compound  space group  system  expt.  method  remark  result
Sr4IrO6  R-3c  Te substituting for Ir, 1 in 4  -  DFT-HSE06  doubtful: it includes the strain energy of another functional's geometry  energy of substitution -1.44 eV
hexagonal LaPtPdIn(11-20)  P-6m2, No. 187  9.2 Å slab  -  optB88-vdW  -  density of electronic states g(E) within roughly 0.2 eV on either side of the Fermi level 0.603 states/eV per atom
Zn2SiO4-V  -  gallium substituting for silicon, 1 out of 4  undoped Zn2SiO4 (willemite, R-3): band gap = 5.4 eV  DFT-HSE06  doubtful  calculated widest gap in the density of states around EF 3.319 eV; total magnetic moment per cell 0.000 Bohr magnetons; largest local magnetic moment (spin contribution) 0.178 Bohr magnetons
tetragonal La2TiIr4P3  P-4m2, No. 115  neutral lanthanum on the iridium site (site 3 of 3), 30-atom supercell, referenced to the pure elements  -  SevenNet-0 (machine-learned potential)  -  formation enthalpy 2.29 eV
monoclinic In2Ga2PAs3  Pm, No. 6  silicon substituting for arsenic (site 6 of 6), 1 out of 12  -  DFT-r2SCAN  -  unit cell dimension a 7.220 Å; b-axis length 4.058 Å; lattice constant c 13.71 Å; average distance from the dopant site to its 4 nearest neighbors 2.495 Å; ΔV/V (per-atom volumes) -0.260 %
monoclinic Na4AlGaF10  C2/m, No. 12  -  -  AM05  doubtful  direction-averaged hole mass mh (harmonic mean) 4.073 m0
tetragonal ordered In0.4Ga0.6N  I-4m2, No. 119  neutral interstitial gallium, periodic cell with 50 atoms  In0.4Ga0.6N (alloy, P63mc): band gap = 2.05 eV (film, optical transmission)  DFT-HSE06  doubtful  calculated widest gap in the density of states around EF 0.837 eV
B2 RuAl  Pm-3m  Cd substituting for Ru, 1 in 16  -  PET-OMat-S (machine-learned potential)  -  energy of substitution 0.94 eV
cubic Li3SrTa4O12  Im-3, No. 204  copper substituting for lithium, 1 out of 6  -  DFT-r2SCAN  -  energy of substitution 3.53 eV
orthorhombic PbSnTe2  Amm2, No. 38  atomically thin sheet, 2-layer stack  -  DFT-PBEsol  doubtful  electron affinity χ 3.38 eV
Pb2SeTe  P4/nmm  (100) surface, 8.9 Å film  -  DFT-r2SCAN  -  IP 4.73 eV
cubic Ti3NbN4  Pm-3m, No. 221  bismuth substituting for niobium, 1 out of 4  -  DFT-r2SCAN  -  density of electronic states g(E) within roughly 0.4 eV on either side of the Fermi level 0.406 states/eV per atom
trigonal Rh3NiAl6  P3m1, No. 156  -  -  DFT-r2SCAN  -  density of electronic states g(E) within roughly 0.4 eV on either side of the Fermi level 0.449 states/eV per atom
Y2NbIr4Si3  P-4m2  -  -  optB88-vdW  -  density of electronic states g(E) within roughly 0.4 eV on either side of the Fermi level 0.563 states/eV per atom
Fr2WBr6  -  (111)-oriented film, roughly 12 angstroms thick, using the ordered phase's crystallographic axes, outermost bromine atoms replaced by iodine  -  BEEF-vdW  -  WF 4.28 eV
tetragonal Sc2HfP2(100)  P4/mbm, No. 127  13.8 Å slab  -  DFT-HSE06  doubtful: it includes the strain energy of another functional's geometry  specific surface energy 1.94 J m⁻²
tetragonal WMo2Al  P42/mmc, No. 131  -  -  DFT-PBEsol  -  density of electronic states g(E) within roughly 0.4 eV on either side of the Fermi level 0.419 states/eV per atom; arithmetic mean of the Voigt and Reuss shear moduli 137.1 GPa; VRH Young's modulus 347.7 GPa; C11 477.5 GPa; C12 140.6 GPa; C13 127.1 GPa
monoclinic ZrS2(100)  P21/m, No. 11  9.6 Å slab  ZrS2 (P-3m1): ionisation energy = 6.9 eV (single crystal, (001) face, photoemission threshold)  DFT-r2SCAN  -  IP 6.27 eV
tetragonal ordered Ge0.5Si0.5O2  P-421m, No. 113  neutral silicon on the germanium site, periodic cell with 24 atoms  -  MS2  -  calculated widest gap in the density of states around EF 3.688 eV; calculated ε(lowest unoccupied) − ε(highest occupied) 3.688 eV
monoclinic ordered Sr0.2Ca0.8S(100)  C2/m, No. 12  11.6 Å slab  -  DFT-HSE06  -  calculated direct gap Eg,dir 2.241 eV
monoclinic Ca2Co3O8  C2/m, No. 12  nitrogen substituting for oxygen (site 1 of 3), 1 out of 16  -  DFT-PBEsol  -  energy of substitution 3.25 eV
monoclinic BaSb2P  C2/m, No. 12  neutral antimony on the phosphorus site, 32-atom supercell, referenced to the pure elements  -  DFT-PBEsol  -  formation enthalpy 0.19 eV
tetragonal CsCd4P3  P4/mmm, No. 123  neutral hydrogen interstitial defect, periodic cell with 32 atoms  -  DFT-PBEsol  -  calculated widest gap in the density of states around EF 0.512 eV; calculated ε(lowest unoccupied) − ε(highest occupied) 0.000 eV
monoclinic La8P4S3  C2/m, No. 12  neutral vacant sulfur site (site 1 of 2), periodic cell with 30 atoms  -  DFT-r2SCAN  -  mean radial displacement of the defect's first coordination shell (positive outward) 0.036 Å; greatest distance moved by any host atom 0.048 Å
monoclinic BiSb2GaTe6  Cm, No. 8  atomically thin sheet, layer number N = 1  -  PBEsol+D3(BJ)  -  electron affinity χ 4.40 eV
Ta2Te3  -  neutral vacant tantalum site (11-fold site) in a sheet, periodic cell with 30 atoms  -  MS-PBEl  -  density of electronic states g(E) within roughly 0.4 eV on either side of the Fermi level 0.406 states/eV per atom
rhombohedral LaAlO3  -  lead substituting for aluminum, 25% Pb-doped  -  AM05  doubtful  total magnetic moment per cell 0.448 Bohr magnetons; largest local magnetic moment (spin contribution) 0.078 Bohr magnetons
cubic MgAgBi  F-43m, No. 216  -  -  r2SCAN+SOC  -  density of electronic states g(E) within roughly 0.2 eV on either side of the Fermi level 0.164 states/eV per atom; mean Fermi velocity ⟨vF⟩ 7.761 10⁵ m/s
orthorhombic NbVO5  Pnma, No. 62  -  -  HISS  -  calculated widest gap in the density of states around EF 3.913 eV; calculated ε(lowest unoccupied) − ε(highest occupied) 3.913 eV
tetragonal Mn2Ru4SbAs  P4/mmm, No. 123  -  -  RPA@PBEsol  doubtful: it includes the strain energy of another functional's geometry  energy relative to the composition-weighted average of MnRu2Sb and MnRu2As in their Fm-3m forms 31.41 meV/atom
orthorhombic Ti3Ni(001)  Cmcm, No. 63  6.1 Å slab  -  DFT-r2SCAN  -  specific surface energy 2.19 J m⁻²
YScTa2O8  P2  neutral Ta vacancy (site 2 of 2), 24-atom cell, from the pure elements  -  DFT-PBEsol  -  formation enthalpy 17.67 eV